Computed values

formula & symmetry & case & functional & remark & result & experimental value \\
\hline
tetragonal bismuth oxybromide & P4/nmm, #129 & atomically thin sheet, 3L & optB86b-vdW & - & calculated lowest direct bandgap 2.477 eV & bulk BiOBr (P4/nmm): smallest direct gap = 3.0 eV (293 K, optical absorption) \\
Cd4SeTe3 & Pm & Al substituting for Cd (site 2 of 4), 1 in 16 & r2SCAN meta-GGA & - & substitution energy E$_{sub}$ 0.92 eV & - \\
ordered Hf$_{0.5}$Ti$_{0.5}$Ge & Amm2, #38 & (010) surface, 3.8 Å thick & DFT-LDA & - & electronic density of states near the Fermi level (within about 0.2 eV) 1.303 states/eV per atom & - \\
GaAl2P3 & P3m1 & (11-20) surface, 5.8 Å film & GGA-PBE & - & electron affinity (EA) 5.12 eV & - \\
BiCuSeO & P4/nmm, #129 & (100) surface, 9.7 Å thick & TPSS & doubtful & vacuum work function 4.11 eV & - \\
wurtzite-derived zinc silicon nitride & - & (010) surface, 12.6 Å thick & GGA-PBE & - & electron affinity (EA) 3.59 eV & - \\
In$_{4}$Te$_{2}$SeS & Cm, #8 & - & HSE06@PBE & doubtful: a single step from semilocal orbitals may not be sound here & calculated bandgap 0.58 eV & - \\
CdBiO$_{2}$Cl & P2$_{1}$/m, #11 & - & PBE+D3 & - & mean atomic volume 19.7 Å3/atom & volume = 18.65 Å³/atom (293 K, diffraction) \\